Calculated properties

Formula  Symmetry  Case  Functional  Atomic volume [Å^3/atom]  experiment
Cs<sub>2</sub>SeS<sub>2</sub>  Cmc2<sub>1</sub>, orthorhombic  -  HSE06  36.7  -
Mn<sub>3</sub>Co<sub>4</sub> intermetallic  I4/mmm, tetragonal  -  r2SCAN  11.7  -
Ta<sub>5</sub>In<sub>11</sub> intermetallic  P4mm, tetragonal  -  MACE-MPA-0 (machine-learned potential)  20.8  -
indium sulfide In<sub>3</sub>S<sub>4</sub>  C2/m, monoclinic  -  r2SCAN  22.8  In3S4 (Fd-3m): volume 22.02 Å³/atom (diffraction)
KGeP  P63mc  -  PET-MAD-S 1.6 (machine-learned potential)  25.2  -
C<sub>4</sub>H<sub>10</sub>N<sub>2</sub>O<sub>4</sub>  Pccn, orthorhombic  ε<sub>biax</sub> = -1% in the (010) plane  r2SCAN+D3(BJ)-ATM  8.3  unstrained C4H10N2O4 (Pccn): volume 8.60 Å³/atom (293 K, diffraction)
Ba<sub>4</sub>YSbO<sub>8</sub>  Cmmm, orthorhombic  -  LDA  16.4  -
lead tantalum oxide PbTa<sub>2</sub>O<sub>6</sub>  P4/mmm, tetragonal  -  optB88-vdW  14.1  -
TaTi<sub>3</sub>SiC<sub>2</sub>  Cmcm, orthorhombic  -  r2SCAN  12.8  -
PtCuAl<sub>6</sub> intermetallic  P-6m2, hexagonal  -  PET-OMat-S (machine-learned potential)  16.2  -
SO<sub>2</sub>  I4<sub>1</sub>/amd, tetragonal  -  vdW-DF2  12.8  SO2 (Aea2): volume 18.45 Å³/atom (143 K, diffraction)
Zr<sub>2</sub>AuNiCu<sub>2</sub>In<sub>2</sub>  P-4m2, tetragonal  -  optPBE-vdW  17.4  -
zinc-blende CdS  F-43m  -  r2SCAN  25.5  volume 24.81 Å³/atom (diffraction)
NbPtSTe<sub>3</sub>  P3m1, trigonal  -  optPBE-vdW  27.0  -
delafossite CuGaO2  R-3m  +0.75% uniaxial strain along [11-20]  PBEsol  11.0  unstrained CuGaO2 (R-3m): volume 11.32 Å³/atom (diffraction)
BaCuO2  P4/nmm  -  SevenNet-l3i5 (machine-learned potential)  15.3  -